Ag₂HgGeS₄ in No. 82 by MS1 → theoretical band gap 0.73 eV
MgAgP in No. 129 by revPBE0 → theoretical band gap 0.87 eV
MnPtF₆ in No. 148, +3% [112̄0] uniaxial strain by hybrid DFT (HSE06) → theoretical band gap 3.75 eV
TiMo2Ga in P4/mmm by DFT (r2SCAN) → theoretical band gap 0.00 eV
Hg₄ZnS₅ in No. 119, same cell size and shape as Cd₄ZnS₅ by hybrid DFT (HSE06) → theoretical band gap 0.84 eV
CuZn₃Te₄ in No. 215 by DFT (PBEsol) → theoretical band gap 0.00 eV
Al₄GaP₃Se₃ in No. 25 by RS-DDH → theoretical band gap 1.97 eV
wurtzite ZnSe in P63mc, -1% biaxial strain in the (11-20) plane by v2-sregTM → theoretical band gap 1.75 eV; vs measured: unstrained ZnSe (wurtzite, P63mc): band gap = 2.8 eV
RuAsP in No. 31, biaxially strained by +1% in the (001) plane by rev-vdW-DF2 → theoretical band gap 0.45 eV; vs measured: unstrained RuAsP (phase not stated): optical gap = 0.8 eV (298 K, approximate, sintered powder, diffuse reflectance)
Lu₂S₂Te in No. 71, same cell size and shape as Sc₂S₂Te by DD-r2SCANH → theoretical band gap 2.14 eV
K₅AuBr₄ in No. 12, same cell size and shape as K₅AuCl₄ by hybrid DFT (HSE06) → theoretical band gap 4.01 eV
HfTi₂Pt₄As₄ in No. 121 by BEEF-vdW → theoretical band gap 0.67 eV
rock salt scandium(III) nitride by hybrid DFT (HSE06) → theoretical band gap 0.91 eV; vs measured: band gap = 0.9 eV
cadmium monosulfide (CdS) in No. 136, -1.2% [110] uniaxial strain by GW (G₀W₀@HSE06) → theoretical band gap 2.58 eV; vs measured: unstrained CdS (P63mc): band gap = 2.42 eV
SiGe9 in I-4m2, +1.6% uniaxial strain along [110] by EV93 → theoretical band gap 0.57 eV
MoGe in No. 198 by r2SCAN-L → theoretical band gap 0.00 eV